Compound	Space group	System	expt.	Functional	Remark	Result
CsCl-type OsSi	-	-	OsSi (P213): volume 13.22 Å³/atom (diffraction)	DFT (PBEsol)	-	volume per atom 12.7 A^3/atom
1T-TiSe2	-	-	plasma energy 0.992 eV (single crystal, in the basal plane, 300 K, Drude-Lorentz fit to infrared reflectance)	PBE+D3(BJ)	-	near-Fermi-level density of states (DOS, window half-width ≈ 0.2 eV) 0.317 states/eV per atom; average v_F 4.190 10⁵ m/s; ħω_p (directional average) 2.805 eV; ω_p (basal plane) 3.095 eV; product of resistivity and electron mean free path, averaged over directions 30.41 10⁻¹⁶ Ω m²; basal-plane ρλ 25.13 10⁻¹⁶ Ω m²
Y3TaO7	Cmmm	-	-	DFT (PBE)	-	formation energy per atom -3.39 eV/atom
rock-salt InN	-	+0.8% (001) biaxial strain	-	DFT (PBEsol)	-	lowest q = 0 optical phonon frequency ν_opt (minus sign if imaginary) 243.7 cm-1
trigonal MgCdZn2O4	P3m1	(0001) in-plane biaxial strain of -1.5%, no out-of-plane cell relaxation	-	DFT-LDA	-	electron effective mass m* 0.12 m_0
wurtzite BeSe	-	-	BeSe (zincblende, F-43m): smallest direct gap 5.5 eV (direct gap at zone centre)	PBE+D3	-	calculated lowest direct bandgap 4.643 eV
hexagonal NaC12	P6/mmm	-	-	vdW-DF-cx	-	formation energy per atom 0.10 eV/atom
trigonal YNaOS	P3m1	-	-	DFT (PBEsol)	-	formation energy per atom -1.96 eV/atom
tetragonal BaSrTi2O6	P4/mmm	-	-	DFT (PBE)	doubtful	harmonic average of the effective mass of holes over crystal directions 1.194 m_0
trigonal HfSiC2	P3m1	ordered P3m1 structure with 12% unlike-atom pairs	-	optB88-vdW	-	energy relative to the P3m1 ordering with 25% unlike pairs -33.70 meV/atom
orthorhombic TaNb5P6	Imm2	-1.2% (010) biaxial strain	-	PET-OMAD-S (machine-learned potential)	-	volume per atom 15.4 A^3/atom
cubic ScZn3B	Pm-3m	-	-	SCAN	-	volume per atom 14.4 A^3/atom
rhombohedral NiAg	R-3m	+1% (11-20) biaxial strain	-	SevenNet-l3i5 (machine-learned potential)	-	volume per atom 14.9 A^3/atom
orthorhombic TiGeSi	F222	-3% uniaxial deformation along [001], cell otherwise fixed	-	PET-OMat-S (machine-learned potential)	-	elastic strain energy 15.67 meV/atom; longitudinal stress in uniaxial tension (+) or compression (−) -11.52 GPa
trigonal Te	-	-	highest zone-centre phonon 142 cm⁻¹ (Raman)	PET-MAD-S 1.6+D3(BJ) (machine-learned potential)	without LO-TO splitting	highest phonon wavenumber at q = 0 (without LO–TO splitting) 136 cm-1
orthorhombic CaAl2HfO6	Imm2	P = 4 GPa	-	DFT (PBE)	-	distance from calcium to the furthest atom in its first coordination sphere 2.382 Å; volume strain ε_V -2.254 %
WSSe	-	2D form, ΔL/L_0 = +3% along the in-plane direction orthogonal to a shortest lattice vector, other dimensions clamped	-	DFT (PBEsol)	-	harmonic average of the effective mass of holes over crystal directions 0.405 m_0; elastic strain energy 10.59 meV/atom; uniaxial membrane stress (negative in compression) 3.767 N/m
trigonal CdZnSe2	P3m1	-	CdZnSe2 (alloy, F-43m): band gap 2.1 eV (experimental value quoted from Adachi's 2009 compilation)	r2SCAN meta-GGA	-	calculated lowest direct bandgap 1.236 eV
Ge2Bi2S5	Cm	-	-	DFT-LDA	-	calculated lowest direct bandgap 0.626 eV
Sr2NBr	R-3m	on the lattice of Sr2NCl	-	DFT (PBEsol)	-	calculated energy gap 1.75 eV
trigonal GaBNP	P3m1	-	-	PBE+SOC	-	calculated energy gap 0.41 eV
C15 MgZn2	Fd-3m	-	MgZn2 (P63/mmc): volume 16.23 Å³/atom (diffraction)	DFT-LDA	-	volume per atom 15.1 A^3/atom
tetragonal HfSiO4	I-4m2	(001) in-plane biaxial strain of +1.5%, no out-of-plane cell relaxation	-	HSE06@PBE	-	calculated lowest direct bandgap 5.925 eV
AgPd2Sn	R3m	-	-	SevenNet-l3i5 (machine-learned potential)	-	elastic tensor component C11 173.8 GPa; elastic tensor component C12 128.2 GPa; elastic tensor component C13 93.31 GPa; elastic tensor component C33 136.4 GPa; elastic tensor component C44 8.86 GPa
orthorhombic LaYAl2O6	Imm2	-	-	r2SCAN meta-GGA	-	formation energy per atom -3.67 eV/atom
ScSi2NbO8	I-4m2	+1.2% biaxial strain in the (001) plane	-	DFT (PBE)	-	volume per atom 10.8 A^3/atom
tetragonal InAlP2	P-4m2	-	-	PET-OMAD-S (machine-learned potential)	-	volume per atom 22.8 A^3/atom
cubic InSn3	Fm-3m	under uniaxial strain of +0.8% in the [111] direction	-	DFT-LDA	doubtful	average v_F 10.72 10⁵ m/s
Ga2Al3P4As	R3m	-	-	r2SCAN meta-GGA	without LO-TO splitting	highest phonon wavenumber at q = 0 (without LO–TO splitting) 473 cm-1
YAgTe2	P-421m	+1% uniaxial strain along [110]	-	DFT (PBEsol)	-	calculated energy gap 0.82 eV
monoclinic GaInSb2	C2/m	-	-	DFT-LDA	-	near-Fermi-level density of states (DOS, window half-width ≈ 0.2 eV) 0.381 states/eV per atom; average v_F 10.38 10⁵ m/s
monoclinic Ge4SSeTe2	Pm	-	-	DFT (PBEsol)	-	harmonic average of the effective mass of holes over crystal directions 0.220 m_0